{"compound": "B1 Cu1 O5 Sb1", "space_group": "C2/c", "method": "r2SCAN", "electron mass (along b) [m_e]": 12, "electron mass (along a) [m_e]": 13, "electron mass (normal to the ab plane) [m_e]": 22}
{"compound": "Ca3ZnIn", "space_group": "Cmcm", "method": "r2SCAN", "volume [Å³ per atom]": 30}
{"compound": "CsMgCl3·6H2O", "space_group": "C2/c", "lab value": "CsMgH12Cl3O6 (P1): volume 13.37 Å³/atom (diffraction)", "method": "r2SCAN", "volume [Å³ per atom]": 13}
{"compound": "Cl8 Rb3 Tl4", "space_group": "C2/m", "method": "r2SCAN+rVV10", "nearest neighbours (Tl–Cl) [Å]": 2.84, "nearest neighbours (Rb–Cl) [Å]": 3.21}